Computed values

When Mg(OH)Cl in P2$_{1}$/m is calculated with rev-vdW-DF2, the average volume per atom is 14.1 Å³/atom.
We ran HSE on TlSbF$_{6}$ in Fm-3m and found that its theoretical band gap E$_{g}$ is 5.50 eV.
We ran r²SCAN on double perovskite Sr$_{2}$MnTeO$_{6}$ in P2$_{1}$/c and found that its E$_{f}$ is -2.33 eV/atom.
When LaMo$_{6}$Se$_{8}$ in R-3 is calculated with a Pourbaix diagram (r2SCAN, with tabulated energies of ions and oxides), the mole fraction of constituent elements other than O and H leached or evolved as gas at 0 V, pH 0 is 20 %, the volume ratio of oxygen-containing solid products to the parent phase at pH 0 and 0 V is 0.0 and the energy above the Pourbaix hull at pH = 0 and E = 0 V is 0.46 eV/atom.
We ran r²SCAN on TaNiIr$_{2}$ in Ama2 and found that its crystal density is 18.45 g/cm^3, its formation energy ΔE$_{cp}$ relative to the most competing phases is 31 meV atom⁻¹, its cohesive energy of the solid is 7.30 eV/atom and its density of states at the Fermi energy is 0.64 per eV per atom.
We ran r²SCAN on LiAgIn$_{2}$Te$_{4}$ in Pc and found that its average volume per atom is 33.8 Å³/atom.
When KMgH9C2O10 in P-1 is calculated with PBE0, the theoretical min. direct gap is 7.59 eV, the crystal density is 1.96 g/cm^3 and the formation energy ΔE$_{cp}$ relative to the most competing phases is 11 meV atom⁻¹.
When Li2SrSiS4 in I-42m is calculated with r2SCAN+rVV10, the net magnetization is 0.00 Bohr magnetons per atom.
We ran r²SCAN on KZnMoF$_{6}$ in P4/nmm and found that its crystal density is 3.83 g/cm^3, its formation energy ΔE$_{cp}$ relative to the most competing phases is 50 meV atom⁻¹ and its cohesive energy of the solid is 4.15 eV/atom.
When KMnF3 in I4/mcm is calculated with r²SCAN, the average volume per atom is 14.6 Å³/atom. Measurements on KMnF3 (Pm-3m) find a volume of 14.68 Å³/atom (240 K, diffraction).
When BaLuAcHfO$_{6}$ in R3 is calculated with r²SCAN, the average volume per atom is 15.0 Å³/atom.
We ran HSE on La$_{2}$CdO$_{4}$ in C2/m and found that its theoretical min. direct gap is 3.74 eV.
When Mg$_{3}$MnN in Pm-3m is calculated with r²SCAN, the net magnetization is 0.82 Bohr magnetons per atom.
When LiV2O4 in Fd-3m (double counting: following, kelvin: 600) is calculated with PBEsol+DMFT at 600 K, the DMFT magnetic-ion character of the band-edge states (lesser of the two edge values, 0 if there is no gap or a broad band defines it) is 0.0 %.
When Ba$_{2}$Pd$_{2}$Sn in Fdd2 is calculated with r²SCAN, the average volume per atom is 28.5 Å³/atom.
We ran r²SCAN on ScSe in P6$_{3}$/mmc and found that its net magnetization is 0.00 Bohr magnetons per atom.